Simulation summary

Formula	Symmetry	Case	experiment	Theory	Remark	Result
Hf1 O3 Sn1	R-3	under biaxial strain of -1.5% in the (0001) plane	-	rev-vdW-DF2	-	calculated bandgap 2.19 eV
t-tellurium	-	under biaxial strain of +0.75% in the (10-10) plane	-	PBE	-	strain energy 0.565 meV per atom; average in-plane stress (tensile positive) 0.346 GPa
cubic lanthanum cobaltate	-	at a pressure of 5 GPa	LaCoO3 (perovskite, pseudocubic): saturation moment per atom 0.7 μB (10 K, per Co, at 25 kOe in plane; epitaxial film, tensile-strained on SrTiO3/Si(100), SQUID magnetometry)	r2SCAN+rVV10	doubtful	net spin moment 0.31 Bohr magnetons per atom
MgGeO2	C2/m	-	-	GLLB-SC	-	hole conductivity effective mass (directional harmonic mean) 0.804 m₀
Na2 Se2 Zn1	Ibam	-	-	PBE	-	volume 24.5 Å^3/atom
ZrTiO4	Pmmn	-	ZrTiO4 (Pbcn): formation enthalpy -2024.1 kJ/mol (298 K)	PBE	-	formation enthalpy -3.10 eV per atom
O6 Sr1 Zr3	R32	using the SrTi3O6 cell parameters	-	revPBE	-	D(E) averaged from about 0.2 eV below to about 0.2 eV above EF 0.616 states/eV per atom
Ge3 S1 Se1 Te1	Cm	uniaxially strained by +2.4% along [001], zero transverse strain	-	PET-OMAD-S (machine-learned potential)	-	strain energy 2.347 meV per atom; tension-positive uniaxial stress 1.322 GPa
molybdenum mononitride (MoN)	P63/mmc	+2.4% [0001] uniaxial strain	unstrained MoN (phase not stated): band gap 0 eV (a metal, no gap)	r²SCAN	-	calculated bandgap 0.00 eV
O3 Ti1 V1	R3c	-	-	r²SCAN	doubtful	volume 10.3 Å^3/atom
HfTiC2	Pmmn	-	-	PBE	-	volume 11.4 Å^3/atom
ordered Sn1.5Ge0.5C	Pm	-	-	PET-OMat-S (machine-learned potential)	-	bulk elastic modulus 77 GPa
ordered Ga0.5Al0.5N	P3m1	uniaxially strained by +2% along [1-100], zero transverse strain	-	PBEsol+D3	-	conduction-band effective mass 0.22 m₀
Th2FeS5	C2/c	spins alternating (001) planes	-	rSCAN	doubtful: it includes the strain energy of another functional's geometry	energy difference E − E(FM start) -95.84 meV per Fe atom
S1 Te1 Ti1	-	two-dimensional structure, ΔL/L0 = +1.5% along the in-plane direction orthogonal to a shortest lattice vector, other dimensions clamped	-	revPBE	-	D(E) averaged from about 0.2 eV below to about 0.2 eV above EF 0.298 states/eV per atom; strain energy 1.432 meV per atom; 2D uniaxial stress σ (positive in tension) 0.832 N/m
N1 Si1 Ti1	I41md	under biaxial strain of +0.8% in the (001) plane	-	PBE	-	unit-cell edge length a 4.273 Å; unit-cell edge length c 7.580 Å; ρ_calc 4.318 g/cm³; average distance from each atom to its closest neighbor 1.947 Å; shortest N–X distance (X in the first shell) 1.878 Å; longest N bond length in the first coordination shell 2.145 Å
Al1 B3 N4	Imm2	-	-	PET-MAD-S 1.6 (machine-learned potential)	doubtful: it includes the strain energy of another functional's geometry	formation enthalpy -1.02 eV per atom
ordered Hf0.5Zr0.25Ti0.25Se2	P-3m1	under biaxial strain of -1.2% in the (0001) plane	-	optB88-vdW	-	volume 24.7 Å^3/atom
titanium(IV) oxide (TiO2)	P3121	-	TiO2 (anatase, I41/amd): electron mass 1 m_e (single crystal)	GLLB-SC	-	conduction-band effective mass 1.44 m₀
ordered Ga0.2Al0.8Sb	Cm	-	-	PBE	-	volume 30.2 Å^3/atom
Ge1 Ni3 Si1	Cmcm	-	-	LAK	-	calculated bandgap 0.00 eV
C1 O4 Si1	I41md	-	-	r2SCAN0	-	calculated direct gap Eg,dir 8.252 eV
Pt4SiGe3	Pm	-	-	optB88-vdW	-	volume 16.9 Å^3/atom
Ti2AgCu	P4mm	-	-	PBEsol	-	volume 15.1 Å^3/atom
cubic antiperovskite Ca3PbO	-	uniaxially strained by +2% along [110], zero transverse strain	-	PBEsol0	-	calculated bandgap 0.35 eV
HfZr2Ti2O10	R-3m	-	-	PBE	-	calculated direct gap Eg,dir 1.893 eV
B1 In1 Sb2	R3	-	-	PBE+D3(BJ)	-	formation enthalpy 0.39 eV per atom
Sc2InGaO6	R3	R3 order with 75% unlike pairs	-	PBEsol	-	calculated bandgap 3.02 eV
K1 La1 O6 Zr2	P4/mmm	-	-	HSE06@PBE	-	calculated direct gap Eg,dir 5.130 eV
rock-salt calcium monoselenide	Fm-3m	-	highest zone-centre phonon 168 cm⁻¹ (single crystal, infrared reflection)	PBE	without LO-TO splitting	highest-frequency Γ mode without LO–TO splitting 170 cm-1
gallium monophosphide (GaP)	R-3m	-	GaP (F-43m): smallest direct gap 2.9 eV (0 K)	LAK	-	calculated direct gap Eg,dir 1.899 eV
monoclinic aluminum orthoniobate	-	+5.4% shear deformation between [001] and [010]	-	r2SCAN+rVV10	-	calculated bandgap 4.06 eV